DFT results

Calculations on Cs3Cl2Br (P-6m2) (-0.8% uniaxial strain along [0001]) with DFT (LDA) yield an average volume per atom of 39.9 Å3/atom. Calculations on ScMnGa (No. 129) with DFT (LDA) yield an average volume per atom of 15.7 Å3/atom. With MACE-MPA-0 (machine-learned potential), we obtain for CdHgZnSe3 (No. 156) an average volume per atom of 28.2 Å3/atom. With PET-MAD-S 1.6 (machine-learned potential), we obtain for IrSnTe4 (No. 5) an average volume per atom of 28.2 Å3/atom. Calculations on Ni3In2Se2 shandite with r2SCAN+rVV10 yield an average volume per atom of 16.9 Å3/atom. With MACE-MPA-0 (machine-learned potential), we obtain for PbZnOTe (No. 186) an average volume per atom of 24.5 Å3/atom. Calculations on VNbO5 (No. 129) (uniaxially strained by +1.5% along [100]) with optB88-vdW yield an average volume per atom of 13.4 Å3/atom. With DFT (r2SCAN), we obtain for Sc2S2Te (No. 71) an average volume per atom of 25.2 Å3/atom. With MACE-MPA-0 (machine-learned potential), we obtain for Ba2LuBiO6 (No. 123) (P4/mmm-type order, 33% pairs of dissimilar atoms) an average volume per atom of 16.2 Å3/atom. Calculations on Cu3PO4 (No. 164) with rev-vdW-DF2 yield an average volume per atom of 11.5 Å3/atom. With WC, we obtain for vacancy-ordered double perovskite Cs2PtCl6 (uniaxially strained by +1.6% along [110]) an average volume per atom of 29.1 Å3/atom. As measured, unstrained Cs2PtCl6 (Fm-3m) has a volume of 29.41 Å³/atom (diffraction). Calculations on Ag3InAl2Se6 (I-4) with DFT (r2SCAN) yield an average volume per atom of 25.7 Å3/atom.